Calculated properties

| Compound | Space group | Case | Functional | Remark | Result | measured |
|---|---|---|---|---|---|---|
| Cu11In9 | P2/m | - | r2SCAN | - | net magnetization 0.00 Bohr magnetons per atom | - |
| KAg3Te2 | C2/m | - | r²SCAN+rVV10 | - | cell volume per atom 27.1 Å³ per atom | volume 27.66 Å³/atom (diffraction) |
| Hg24Zn7ReSe32 | I-42m | - | r²SCAN+rVV10 | - | cell volume per atom 27.3 Å³ per atom | - |
| Ag4CdGe2S7 | Cc | aluminum interstitial defect | the study of a defect (r²SCAN, against HSE06's band edges) | - | defect formation energy for a midgap Fermi level, minimized over the allowed atomic chemical potentials 2.70 eV; interstitial E_f at EF = Eg/2 (elemental chemical potential) 0.24 eV | - |
| WBe12 | I4/mmm | (210) surface | r2SCAN | - | specific surface energy 2.57 J m-2 | - |
| Nd2Cu3Ga5 | P-4m2 | (1 1 2) face | the study of adsorption in HSE06+D4 (starting from r²SCAN's structures) | - | ΔE_S* (HSE06+D4) -2.072 eV | - |
| Na3UTe4 | P2/c | - | r2SCAN | - | ΔHf -1.07 eV per atom | - |
| Cu5Ge | R32 | (0001) face | r²SCAN+rVV10 | - | specific surface energy 1.52 J m-2 | - |
| CuIn3Al8Sb12 | P1 | - | r²SCAN+rVV10 | - | ΔHf -0.15 eV per atom | - |
| SrPd5 | P6/mmm | - | r2SCAN | - | bulk modulus B 121 GPa | - |
| NaAsF6 | Fm-3m | (1 0 0) face | r²SCAN+rVV10 | - | CBM depth below vacuum (semi-local functional) 3.75 eV; semilocal ionization energy 10.24 eV | - |
| M-type TbTaO4 | - | - | r2SCAN | - | cell volume per atom 12.4 Å³ per atom | - |
| Mg2Ge3O8 | C2/m | - | HSE06 | - | calculated Eg^dir 5.66 eV; calculated fundamental gap including spin–orbit effects 5.38 eV | - |
| ilmenite-type TlSbO3 | R-3 | - | r²SCAN+rVV10 | - | bulk modulus B 43 GPa | - |
| Au8Sc7VS16 | C2/m | - | r²SCANh | - | density 5.70 g/cm³; energy above the convex hull of competing phases 24 meV/atom | - |
| ordered Hf0.25Ti0.75N | Cmmm | single oxygen impurity atom | r2SCAN | - | solution energy of O on the N site -4.58 eV; E_sol(O_N) at the solubility limit 0.67 eV; O_N defect relaxation volume ΔV_rel 1.0 Å³ | - |
| SbSe | P-3m1 | (0001) face | r²SCAN+D4 | - | specific surface energy 0.13 J m-2 | - |
| ordered Hg0.25Zn0.75Se | Pmn21 | sodium substituting for zinc | r²SCAN+rVV10, against HSE06's band edges | - | donor transition level below the conduction band minimum 1.59 eV; acceptor CTL w.r.t. VBM 0.10 eV; ionization energy of the deepest defect level, measured from the nearer band edge 0.10 eV | - |
| Pr3UO7 | Cmcm | - | HSE06 | - | density 7.39 g/cm³; energy above the convex hull of competing phases -39 meV/atom | - |
| NiS2O6F2 | R-3 | - | r²SCAN+U+rVV10 | the magnetic order is undecided | max. atomic moment 1.75 μ_B; net magnetization 0.17 T; energy gain of the FM state over the most stable alternative spin configuration 0.0 meV per magnetic atom | - |
| Si3As4 | I-42m | (0 0 1) face | band alignment in G0W0 (on r²SCAN's bands) | - | quasiparticle ionisation energy (IE) from G_0W_0 5.52 eV; EA (G0W0, most stable surface) 4.61 eV | - |
| SrPtSi2 | Cmcm | (1 1 0) face | r²SCAN+rVV10 | - | specific surface energy 1.14 J m-2 | - |
| Na2AgAl3(P2S6)3 | C2 | - | derived from HSE06, and from the study of self-trapping (r²SCAN+rVV10, with the carrier's self-interaction removed), with any spin-orbit correction | - | calculated band gap (including any spin-orbit correction) minus the self-trapped hole level depth 2.57 eV | - |
| FeB-type ThSi | - | (0 0 1) face | r2SCAN | - | specific surface energy 1.13 J m-2 | - |
| Te2Se | P63mc | - | HSE06 | - | calculated energy gap 0.59 eV | - |
| Hf3PbN | Cmcm | (010) surface | the study of adsorption in BEEF-vdW (on RPBE's structures) | - | BEEF-vdW error estimate for E_ads(O) 0.34 eV | - |
| Cu7Au | P4/mmm | - | r²SCAN+rVV10 | - | G 55 GPa; modulus of elasticity 150 GPa | - |
| CuCdGaS3 | Cm | - | an optimally tuned hybrid with spin-orbit coupling | - | calculated energy gap 1.67 eV | - |
| Pt3Ge | I4/mcm | - | PBEsol | - | cell volume per atom 15.0 Å³ per atom | - |
| MgF2 | Pbca | - | r2SCAN | - | density 3.34 g/cm³; energy above the convex hull of competing phases 79 meV/atom; energy of cohesion 4.91 eV per atom | MgF2 (P42/mnm): cohesive energy 4.91 eV per atom (heats of formation); MgF2 (sellaite, P42/mnm): density 3.177 g/cm³ (X-ray) |
| Sr3Ga4O9 | P-1 | - | QSGW | - | calculated energy gap 7.14 eV | - |
| Cs2Li2As | R-3m | (0001) surface | r²SCAN+rVV10 | - | specific surface energy 0.19 J m-2 | - |